First-principles data

formula	space group	case	theory	remark	highest Γ-point phonon frequency [1/cm]	experiment
Rb₄AuI₃	Cmmm, no. 65	at p = 4 GPa	PBEsol	without LO-TO splitting	132	-
BeHg₃Se₂Te₂	Cmm2, no. 35	-	PET-OMat-S (machine-learned potential)	without LO-TO splitting	441	-
ScZrCu₆	P4/mmm, no. 123	-	PET-OMat-S (machine-learned potential)	without LO-TO splitting	232	-
Sn₃TeSe₈	R-3m, no. 166	[11-20]–[0001] shear strain: +0.75%	rVV10	without LO-TO splitting	222	-
LaSbO₄	I4₁/a, no. 88	-	PBEsol	without LO-TO splitting	708	-
CoPdCu₂In	P3m1, no. 156	fixed CoPdAu₂In cell	PBEsol	without LO-TO splitting	187	-
V2NiSi2	P4/mbm	-	PET-OMat-S (machine-learned potential)	without LO-TO splitting	499	-
FeN₂	Pnnm, no. 58	fixed RuN₂ cell	HSE06	doubtful; without LO-TO splitting	1381	-
Ta₂V₃Ge	R-3m, no. 166	-	PBEsol	without LO-TO splitting	387	-
CdAs₂	I4₁22, no. 98	-3% isotropic strain within the (110) plane	HSE06	without LO-TO splitting	272	-
Zn₄S₂SeTe	Cm, no. 8	fixed Sn₄S₂SeTe cell	r2SCAN	without LO-TO splitting	338	-
MoVAl6	P4/mmm	-	HSE06	without LO-TO splitting	398	-
InTaO₄	I4₁md, no. 109	-	r2SCAN	without LO-TO splitting	835	InTaO4 (P2/c): highest zone-centre phonon = 829 cm⁻¹ (powder, Raman scattering)
InGa₃NSb₃	Cm, no. 8	-	MACE-MPA-0 (machine-learned potential)	without LO-TO splitting	575	-
La2PdGa	Amm2	-	r2SCAN	without LO-TO splitting	159	-
Co₄Si	I4/m, no. 87	uniaxial strain ε = -1% along [001]	r2SCAN	without LO-TO splitting	326	-